First-principles data

- SnGa₂MgN₄ (space group I4̄2m): mTASK mean electron effective mass 0.18 electron masses
- cubic antiperovskite Ca₃GeO (space group Pm3̄m), +1.5% uniaxial strain along [001]: r2SCAN volume 21.0 Å³ per atom [observed: unstrained Ca3GeO (Pm-3m): volume = 21.14 Å³/atom (diffraction)]
- NiSrSi (space group P4/nmm): HSE06 formation energy -0.47 eV per atom
- Sn4ZrS4Se6 (space group P3m1): rVV10 formation energy -0.59 eV per atom
- SnGe5 (space group P63mc): PET-OMAD-S (machine-learned potential) (remark: metallic, and in good metals electrons carry most of the heat; the lattice part leaves out scattering by electrons, so may be too high) mean lattice thermal conductivity at 300 K 13.49 W/(m K), lattice thermal conductivity across the c axis at 300 K 15.05 W/(m K), lattice thermal conductivity along the c axis at 300 K 10.37 W/(m K), mean lattice thermal conductivity at 300 K with a single isotope of each element 14.42 W/(m K)
- Ti₂Nb (space group Fd3̄m): SevenNet-l3i5 (machine-learned potential) formation energy 0.11 eV per atom
- Sr2SnO2SeS (space group Cm), +1% biaxial strain in the (100) plane: HSE06 computed smallest direct gap 3.047 eV
- AlP (space group P4₂/mnm): LDA static dielectric constant 10.4 [observed: AlP (F-43m): static permittivity = 9.8 (compilation)]
- tetragonal zircon BiVO4 (space group I41/amd): r2SCAN volume 14.4 Å³ per atom [observed: volume = 14.63 Å³/atom (diffraction)]
- Sb6O8S (space group R-3): SevenNet-0 (machine-learned potential) bulk modulus 22 GPa
- HfTiTe4 (space group P2/m), at 1.5 GPa: HSE06+D3(BJ) density of states within about 0.2 eV of the Fermi level 0.237 states/eV per atom
- Al₂AgCuCo₄ (space group Cmmm), +4.5% biaxial strain in the (001) plane: PBEsol (remark: without LO-TO splitting) highest zone-center phonon frequency 362 cm⁻¹